First-principles data

PBE gives the (11-20) facet of ordered Cd0.5Zn0.5S (R3m) (thickness t = 3.9 Å) (remark: doubtful: it includes the strain energy of another functional's geometry) a γ_surf of 0.35 J m-2.
HSE06 gives a 2D slab of Pb1 Te2 Zn1 (P63mc) (thickness of 2 layers) (remark: doubtful) a CBM depth below vacuum of 3.97 eV.
When TiO (phase not stated) is measured, the work function is 4.7 eV (photoemission spectroscopy). r2SCAN predicts that the (10-10) facet of ε-titanium(II) oxide (thickness t = 11.4 Å) has an E_vac − EF of 3.87 eV.
LDA gives the (11-20) surface of MgSnSTe (R3m) (14.2 Å film) a γ_surf of 0.52 J m-2.
PBEsol predicts that Cs1 Mn2 P2 (I4/mmm) has a magnetization M of 0.73 μB per atom.
PBE predicts that a neutral Rh(Ru) center in Al1 Rh1 Ru1 (I4mm) (supercell size: 27 atoms) has an electronic DOS in a window of about ±0.4 eV centered on the Fermi energy of 1.194 states/eV per atom.
PBE gives ordered Ba0.5Sr0.5Zr0.5Ti0.5O3 (Pmm2) a highest Gamma-point phonon wavenumber of the calculated cell of 747.8 cm^-1.
WC predicts that a neutral In-on-P antisite (next to 3 Ga and 1 In) in InGaP2 (P3m1) (36-atom cell, from the pure elements) (remark: doubtful: it includes the strain energy of another functional's geometry) has an energy of formation of 2.38 eV.
MACE-MPA-0 (machine-learned potential) predicts that Bi1 O2 S1 Sc1 (Cmcm) (remark: doubtful: the cell and its end members may not have kept one structure) has a Bi2O2S–Sc2O2S mixing energy (I4/mmm endmembers as reference) of 33.29 meV/atom.
PET-OMat-S (machine-learned potential) gives the (111) facet of Cl6 Rb2 Sb1 (Fm-3m) (thickness t = 17.5 Å) a γ_surf of 0.03 J m-2.
PBEsol predicts that Ag1 Cl6 K2 Sb1 (Fm-3m) has a me* of 0.35 m_0.
PBE predicts that F2 La1 N2 Ta1 (Cmc21) has a lattice parameter along the a axis of 3.848 Å, a length of lattice vector b of 15.06 Å, a c-axis lattice parameter of 6.205 Å, a mass density of 7.127 g/cm^3, a mean NN distance of 2.091 Å and a shortest nearest-neighbor distance of 1.891 Å.
As measured, KCl (Fm-3m) has an ionisation energy of 8.6 eV (slow-electron absorption). PBEsol gives the (001) surface of rock-salt KCl (Fm-3m) (15.6 Å film) a valence band maximum below the vacuum level of 6.25 eV.
Experimentally, TiO2 (P42/mnm) has an ionisation energy of 7.36 eV (single crystal, (001) face, photoelectron spectroscopy). HSEsol predicts that the (100) surface of rutile TiO2 (P42/mnm) (9.2 Å film) has a valence band maximum below the vacuum level of 8.82 eV.
LDA gives the (001) facet of Re1 S1 Te1 (F-43m) (thickness t = 5.0 Å) (remark: doubtful: it includes the strain energy of another functional's geometry) a γ_surf of 0.86 J m-2.
PBE+D3(BJ) gives ordered HgAl0.5In1.5Te4 (C2) a me* of 0.08 m_0.